First-principles data

Task: estimate the GGA-PBE result for AlB2-type VB$_{2}$ [P6/mmm, hexagonal].
Answer: volume 7.8 Å3/atom
When it is measured, the volume is 7.93 Å³/atom (295 K, diffraction).

Task: estimate the HSE06@PBE result for B$_{4}$N$_{3}$As [P$\bar{6}$m2, hexagonal].
Answer: calculated band-gap energy 0.40 eV